Computed values

CrCdS₂ (space group R3m); PET-OMat-S (machine-learned potential); C44 7.22 GPa; VRH Poisson's ratio 0.430; speed of sound (longitudinal, polycrystalline) 4.118 km s⁻¹; transverse elastic wave velocity in the polycrystal 1.444 km s⁻¹; Debye temperature (elastic) 171.1 K
Zr₂Hf₂C₃P (space group R3̄m); PET-MAD-S 1.6 (machine-learned potential); C44 153.9 GPa; VRH Poisson's ratio 0.210; speed of sound (longitudinal, polycrystalline) 6.460 km s⁻¹; transverse elastic wave velocity in the polycrystal 3.913 km s⁻¹; Debye temperature (elastic) 532.9 K
In₄Te₂SeS (space group P3m1); PBE+D3(BJ); C44 10.17 GPa; VRH Poisson's ratio 0.283
AlGa₂As₃ (space group I4̄m2); GFN1-xTB (tight binding); C44 37.09 GPa; VRH Poisson's ratio 0.291; empirical Vickers hardness estimate 4.335 GPa; speed of sound (longitudinal, polycrystalline) 4.571 km s⁻¹; transverse elastic wave velocity in the polycrystal 2.481 km s⁻¹; Debye temperature (elastic) 288.9 K
Co₃Pd₃GeSi₂ (space group P6̄); MACE-MPA-0 (machine-learned potential); C44 91.41 GPa
Hg6SSe5 (space group P3m1); Stillinger-Weber (force field); C44 17.68 GPa; VRH Poisson's ratio 0.338; speed of sound (longitudinal, polycrystalline) 3.133 km s⁻¹; transverse elastic wave velocity in the polycrystal 1.549 km s⁻¹; Debye temperature (elastic) 171.3 K
Ti₅C₂N₃ (space group R3̄m); PET-MAD-S 1.6 (machine-learned potential); C44 192.1 GPa; VRH Poisson's ratio 0.230; speed of sound (longitudinal, polycrystalline) 9.715 km s⁻¹; transverse elastic wave velocity in the polycrystal 5.756 km s⁻¹; Debye temperature (elastic) 886.4 K [lab value: Ti5C2N3 (alloy, Fm-3m): Poisson's ratio = 0.212 (298 K, sound velocity)]
ScS (scandium monosulfide) (space group Fm3̄m), on the lattice of LaS; r2SCAN; C44 23.18 GPa; VRH Poisson's ratio 0.067
Co₉PtFe₂ (space group P4/mmm); MACE-MPA-0 (machine-learned potential); C44 119.0 GPa; VRH Poisson's ratio 0.307; speed of sound (longitudinal, polycrystalline) 5.295 km s⁻¹; transverse elastic wave velocity in the polycrystal 2.792 km s⁻¹; Debye temperature (elastic) 410.5 K
BiSb (space group R3m); PBE+D3(BJ); C44 27.58 GPa
ZnCdMg₂O₄ (space group P4/mmm); MACE-MPA-0 (machine-learned potential); C44 77.57 GPa; VRH Poisson's ratio 0.296; speed of sound (longitudinal, polycrystalline) 6.590 km s⁻¹; transverse elastic wave velocity in the polycrystal 3.545 km s⁻¹; Debye temperature (elastic) 529.4 K
In₃SbPAs (space group P3m1); PBE (remark: doubtful); C44 21.09 GPa; VRH Poisson's ratio 0.302; empirical Vickers hardness estimate 3.160 GPa; speed of sound (longitudinal, polycrystalline) 3.785 km s⁻¹; transverse elastic wave velocity in the polycrystal 2.016 km s⁻¹; Debye temperature (elastic) 214.0 K